Simulation summary

Task: estimate the HSE06 fit to orders, Monte Carlo result for Cr2MgSe4 (Fd-3m, no. 227).
Answer: Curie temperature from HSE06 energy mapping 132 K

Q: What does HSE06 fit to orders, Monte Carlo give for Cr2CdTe4 (Fd-3m, no. 227)?
A: The Curie temperature from HSE06 energy mapping is 142 K.

Task: estimate the HSE06 fit to orders, Monte Carlo result for pyrochlore V2Lu2O7 (Fd-3m, no. 227) (transition: Curie).
Answer: Curie temperature from HSE06 energy mapping 36 K
In experiments on it, the Curie temperature is 72 K (by low-field magnetisation measurements, on a polycrystal).

Q: What does HSE06 fit to orders, Monte Carlo give for spinel cadmium thiochromite?
A: The Curie temperature from HSE06 energy mapping is 134 K.
In experiments on it, the Curie temperature is 84.5 K (spinel, single crystal).

Task: estimate the HSE06 fit to orders, Monte Carlo result for Fe5SiO8 (R3m, no. 160) (transition: Curie).
Answer: Curie temperature from HSE06 energy mapping 553 K

Q: What does HSE06 fit to orders, Monte Carlo give for Mn2In2O7 (Fd-3m) (transition: Curie)?
A: The Curie temperature from HSE06 energy mapping is 121 K.
When Mn2In2O7 (Fd-3m) is measured, the Curie temperature is 121 K (roughly, from the spontaneous magnetisation).

Q: What does HSE06 fit to orders, Monte Carlo give for Tb2NiMnO6 (P21/c) (transition: Curie)?
A: The Curie temperature from HSE06 energy mapping is 115 K.